DFT results

Formula  Space group  Method  Remark  Result  experiment
CuZnGaS₃  Cm, monoclinic  HSE  -  Voigt–Reuss–Hill shear modulus 35.35 GPa; polycrystalline Young's modulus (Hill) 91.81 GPa; Hill-averaged Poisson ratio 0.299; polycrystalline longitudinal elastic wave velocity vl 5.402 km s⁻¹; transverse elastic wave velocity in the polycrystal 2.894 km s⁻¹; θD^el 358.5 K  -
Zr₅Fe₄Rh  P4/mmm, tetragonal  MACE-MPA-0 (machine-learned potential)  -  Voigt–Reuss–Hill shear modulus 47.91 GPa; polycrystalline Young's modulus (Hill) 128.3 GPa; single-crystal elastic constant C11 222.9 GPa; single-crystal elastic constant C12 78.93 GPa; single-crystal elastic constant C13 92.41 GPa; single-crystal elastic constant C33 223.5 GPa  -
Sn4PtS8Se2  Cm  PET-MAD-S 1.6+D3(BJ) (machine-learned potential)  -  Voigt–Reuss–Hill shear modulus 20.71 GPa; polycrystalline Young's modulus (Hill) 52.09 GPa; Hill-averaged Poisson ratio 0.257  -
In₂GeTe  I4̄2d, tetragonal  PET-OMat-S+D3(BJ) (machine-learned potential)  -  Voigt–Reuss–Hill shear modulus 18.41 GPa; polycrystalline Young's modulus (Hill) 47.96 GPa; single-crystal elastic constant C11 54.62 GPa; single-crystal elastic constant C12 33.31 GPa; single-crystal elastic constant C13 32.61 GPa; single-crystal elastic constant C33 59.06 GPa  -
Cu₂CdSiS₂Se₂  Fmm2, orthorhombic  MACE-MPA-0 (machine-learned potential)  -  Voigt–Reuss–Hill shear modulus 22.73 GPa; polycrystalline Young's modulus (Hill) 60.79 GPa; Hill-averaged Poisson ratio 0.337; polycrystalline longitudinal elastic wave velocity vl 4.413 km s⁻¹; transverse elastic wave velocity in the polycrystal 2.187 km s⁻¹; θD^el 263.3 K  -
TiCr₂O₆  P3̄1m, trigonal  MACE-MPA-0 (machine-learned potential)  -  Voigt–Reuss–Hill shear modulus 82.48 GPa; polycrystalline Young's modulus (Hill) 215.0 GPa; single-crystal elastic constant C11 297.1 GPa; single-crystal elastic constant C12 136.4 GPa; single-crystal elastic constant C13 133.9 GPa; single-crystal elastic constant C33 244.9 GPa  -
Li₆TaNb₄VCo₆Al₆  P1, triclinic  r²SCAN  -  Voigt–Reuss–Hill shear modulus 88.77 GPa; polycrystalline Young's modulus (Hill) 219.2 GPa; Li₃TaNb₂Co₃Al₃–Li₃Nb₂VCo₃Al₃ mixing energy (Cc endmembers as reference) 1.061 meV per atom; Hill-averaged Poisson ratio 0.234; polycrystalline longitudinal elastic wave velocity vl 6.480 km s⁻¹; transverse elastic wave velocity in the polycrystal 3.817 km s⁻¹  -
Y₃Mn₂Ge₇  Cmmm, orthorhombic  MACE-MPA-0 (machine-learned potential)  -  Voigt–Reuss–Hill shear modulus 41.89 GPa; polycrystalline Young's modulus (Hill) 108.6 GPa; Hill-averaged Poisson ratio 0.297  -
V2OH2F2  C2/c  GGA-PBEsol  -  Voigt–Reuss–Hill shear modulus 36.93 GPa; polycrystalline Young's modulus (Hill) 95.42 GPa; highest phonon frequency at q = 0 for the cell used in the calculation 1743 cm^-1; highest spin magnetic moment among all atomic sites 1.484 μB; Hill-averaged Poisson ratio 0.292; polycrystalline longitudinal elastic wave velocity vl 5.988 km s⁻¹  -
Fe₅Ir₇  Cmmm, orthorhombic  PET-OMat-S (machine-learned potential)  not the ground state  Voigt–Reuss–Hill shear modulus 177.5 GPa; polycrystalline Young's modulus (Hill) 418.1 GPa; Hill-averaged Poisson ratio 0.178; polycrystalline longitudinal elastic wave velocity vl 5.094 km s⁻¹; transverse elastic wave velocity in the polycrystal 3.189 km s⁻¹; θD^el 446.1 K  -
NaB₆C  Amm2, orthorhombic  r²SCAN  -  Voigt–Reuss–Hill shear modulus 183.7 GPa; polycrystalline Young's modulus (Hill) 418.1 GPa; highest phonon frequency at q = 0 for the cell used in the calculation 1477 cm^-1; Hill-averaged Poisson ratio 0.138; polycrystalline longitudinal elastic wave velocity vl 13.01 km s⁻¹; transverse elastic wave velocity in the polycrystal 8.431 km s⁻¹  -
Ga₅NPAs₃  Imm2, orthorhombic  GGA-PBEsol  -  Voigt–Reuss–Hill shear modulus 48.38 GPa; polycrystalline Young's modulus (Hill) 121.9 GPa; Hill-averaged Poisson ratio 0.259; Vickers hardness HV from an empirical formula 7.306 GPa; polycrystalline longitudinal elastic wave velocity vl 5.312 km s⁻¹; transverse elastic wave velocity in the polycrystal 3.028 km s⁻¹  -
Ti₄Pt₂Si₃Ge  Amm2, orthorhombic  PET-MAD-S 1.6 (machine-learned potential)  -  Voigt–Reuss–Hill shear modulus 87.40 GPa; polycrystalline Young's modulus (Hill) 219.9 GPa; highest phonon frequency at q = 0 for the cell used in the calculation 442.9 cm^-1; Ti₂PtSi₂–Ti₂PtGe₂ mixing energy (P4/mbm endmembers as reference) 1.436 meV per atom; Hill-averaged Poisson ratio 0.258; polycrystalline longitudinal elastic wave velocity vl 5.731 km s⁻¹  -
Be₂Ge₂PSb₂As  P1, triclinic  MACE-MPA-0+D3(BJ) (machine-learned potential)  -  Voigt–Reuss–Hill shear modulus 33.26 GPa; polycrystalline Young's modulus (Hill) 86.74 GPa; highest phonon frequency at q = 0 for the cell used in the calculation 560.0 cm^-1; Be₂Ge₂PAs₃–Be₂Ge₂PSb₃ mixing energy (C2 endmembers as reference) 2.989 meV per atom; Hill-averaged Poisson ratio 0.304; polycrystalline longitudinal elastic wave velocity vl 4.858 km s⁻¹  -
InNiF₆  R3̄, rhombohedral  MACE-MPA-0 (machine-learned potential)  -  Voigt–Reuss–Hill shear modulus 31.67 GPa; polycrystalline Young's modulus (Hill) 67.09 GPa; single-crystal elastic constant C11 63.02 GPa; single-crystal elastic constant C12 -10.12 GPa; single-crystal elastic constant C13 13.64 GPa; single-crystal elastic constant C33 77.35 GPa  -
Au₄Cu₂Zn₃  C2/m, monoclinic  PET-OMAD-S (machine-learned potential)  -  Voigt–Reuss–Hill shear modulus 28.94 GPa; polycrystalline Young's modulus (Hill) 81.22 GPa; Hill-averaged Poisson ratio 0.403; polycrystalline longitudinal elastic wave velocity vl 3.566 km s⁻¹; transverse elastic wave velocity in the polycrystal 1.438 km s⁻¹; θD^el 198.1 K  -
rutile HfO2  P42/mnm  GGA-PBEsol  -  Voigt–Reuss–Hill shear modulus 103.0 GPa; polycrystalline Young's modulus (Hill) 267.6 GPa; single-crystal elastic constant C11 275.1 GPa; single-crystal elastic constant C12 196.2 GPa; single-crystal elastic constant C13 152.2 GPa; single-crystal elastic constant C44 102.7 GPa  HfO2 (P21/c): shear modulus = 109.2 GPa (powder, sonic resonance at room temperature); HfO2 (phase not stated): Young's modulus = 220 GPa
Cs3K2NaP3H3  R3  PET-MAD-S 1.6+D3(BJ) (machine-learned potential)  -  Voigt–Reuss–Hill shear modulus 9.12 GPa; polycrystalline Young's modulus (Hill) 22.60 GPa; highest phonon frequency at q = 0 for the cell used in the calculation 2189 cm^-1; CsNaPH–CsKPH mixing energy (P3m1 endmembers as reference) -2.930 meV per atom; Hill-averaged Poisson ratio 0.238; polycrystalline longitudinal elastic wave velocity vl 3.026 km s⁻¹  -
geikielite (magnesium titanium trioxide)  R3̄, rhombohedral  GGA-PBEsol  -  Voigt–Reuss–Hill shear modulus 88.94 GPa; polycrystalline Young's modulus (Hill) 227.8 GPa; single-crystal elastic constant C11 329.4 GPa; single-crystal elastic constant C12 143.6 GPa; single-crystal elastic constant C13 91.01 GPa; single-crystal elastic constant C33 267.4 GPa  -
Tl₄ZrTe₄  C2/m, monoclinic  MACE-MPA-0 (machine-learned potential)  doubtful: it relaxed to a cell whose proportions differ from the given one's by over 8%  Voigt–Reuss–Hill shear modulus 6.57 GPa; polycrystalline Young's modulus (Hill) 16.77 GPa; Hill-averaged Poisson ratio 0.277; polycrystalline longitudinal elastic wave velocity vl 1.719 km s⁻¹; transverse elastic wave velocity in the polycrystal 0.955 km s⁻¹; θD^el 95.60 K  -
Ti₂InS  R3m, rhombohedral  PET-OMAD-S (machine-learned potential)  -  Voigt–Reuss–Hill shear modulus 54.90 GPa; polycrystalline Young's modulus (Hill) 140.0 GPa; single-crystal elastic constant C11 163.3 GPa; single-crystal elastic constant C12 59.27 GPa; single-crystal elastic constant C13 79.46 GPa; single-crystal elastic constant C33 171.7 GPa  -
Hf₂ZrS₄Se₂  C2, monoclinic  PET-MAD-S 1.6+D3(BJ) (machine-learned potential)  -  Voigt–Reuss–Hill shear modulus 21.66 GPa; polycrystalline Young's modulus (Hill) 53.54 GPa; Hill-averaged Poisson ratio 0.236  -
Cd₂Zn₈Se₇STe₂  C2, monoclinic  Stillinger-Weber (force field)  -  Voigt–Reuss–Hill shear modulus 28.65 GPa; polycrystalline Young's modulus (Hill) 75.37 GPa; highest phonon frequency at q = 0 for the cell used in the calculation 412.1 cm^-1; CdZn₄Se₄Te–CdZn₄S₄Te mixing energy (Imm2 endmembers as reference) 0.760 meV per atom; Hill-averaged Poisson ratio 0.315; polycrystalline longitudinal elastic wave velocity vl 4.445 km s⁻¹  -
Sc₉Bi₃CN₂  P3̄m1, trigonal  PET-OMat-S (machine-learned potential)  -  Voigt–Reuss–Hill shear modulus 47.09 GPa; polycrystalline Young's modulus (Hill) 120.8 GPa; highest phonon frequency at q = 0 for the cell used in the calculation 472.1 cm^-1; Sc₃BiN–Sc₃BiC mixing energy (Pm3̄m endmembers as reference) -3.378 meV per atom; Hill-averaged Poisson ratio 0.283; polycrystalline longitudinal elastic wave velocity vl 4.937 km s⁻¹  -
HfCoAl  P-62m  PET-OMat-S (machine-learned potential)  -  Voigt–Reuss–Hill shear modulus 68.48 GPa; polycrystalline Young's modulus (Hill) 177.6 GPa; single-crystal elastic constant C11 221.4 GPa; single-crystal elastic constant C12 94.06 GPa; single-crystal elastic constant C13 121.3 GPa; single-crystal elastic constant C33 196.7 GPa  -
Y₆NiPt₃Ag₆  P6̄, hexagonal  SevenNet-0 (machine-learned potential)  -  Voigt–Reuss–Hill shear modulus 21.41 GPa; polycrystalline Young's modulus (Hill) 59.02 GPa; highest phonon frequency at q = 0 for the cell used in the calculation 169.2 cm^-1; Y₃Pt₂Ag₃–Y₃Ni₂Ag₃ mixing energy (P6̄2m endmembers as reference) 0.901 meV per atom; Hill-averaged Poisson ratio 0.378; polycrystalline longitudinal elastic wave velocity vl 3.563 km s⁻¹  -
ScGe  P21/m  PET-OMat-S (machine-learned potential)  -  Voigt–Reuss–Hill shear modulus 59.46 GPa; polycrystalline Young's modulus (Hill) 145.8 GPa; Hill-averaged Poisson ratio 0.226; polycrystalline longitudinal elastic wave velocity vl 5.773 km s⁻¹; transverse elastic wave velocity in the polycrystal 3.433 km s⁻¹; θD^el 421.5 K  -
Sc₂GaF₉  P3̄m1, trigonal  r²SCAN  -  Voigt–Reuss–Hill shear modulus 48.65 GPa; polycrystalline Young's modulus (Hill) 126.9 GPa; ScF₃–GaF₃ mixing energy (Pm3̄m endmembers as reference) -8.589 meV per atom; Hill-averaged Poisson ratio 0.304; polycrystalline longitudinal elastic wave velocity vl 7.633 km s⁻¹; transverse elastic wave velocity in the polycrystal 4.049 km s⁻¹  -
CsScS₂  P6₃/mmc, hexagonal  GGA-PBEsol  -  Voigt–Reuss–Hill shear modulus 30.76 GPa; polycrystalline Young's modulus (Hill) 76.79 GPa; single-crystal elastic constant C11 87.90 GPa; single-crystal elastic constant C12 30.27 GPa; single-crystal elastic constant C13 28.15 GPa  -
BaSrO₂  P4/mmm, tetragonal  DFT-LDA  -  Voigt–Reuss–Hill shear modulus 48.72 GPa; polycrystalline Young's modulus (Hill) 124.4 GPa; single-crystal elastic constant C11 154.6 GPa; single-crystal elastic constant C12 71.48 GPa; single-crystal elastic constant C13 52.28 GPa; single-crystal elastic constant C33 175.4 GPa  -
LiFeHfTiO₆  R3, rhombohedral  MACE-MPA-0 (machine-learned potential)  -  Voigt–Reuss–Hill shear modulus 55.26 GPa; polycrystalline Young's modulus (Hill) 143.6 GPa; single-crystal elastic constant C11 232.6 GPa; single-crystal elastic constant C12 101.2 GPa; single-crystal elastic constant C13 57.06 GPa; single-crystal elastic constant C33 190.1 GPa  -
CaV₃O₈  C2/m, monoclinic  PET-OMat-S (machine-learned potential)  -  Voigt–Reuss–Hill shear modulus 35.30 GPa; polycrystalline Young's modulus (Hill) 88.60 GPa; Hill-averaged Poisson ratio 0.255; polycrystalline longitudinal elastic wave velocity vl 5.836 km s⁻¹; transverse elastic wave velocity in the polycrystal 3.346 km s⁻¹; θD^el 458.2 K  -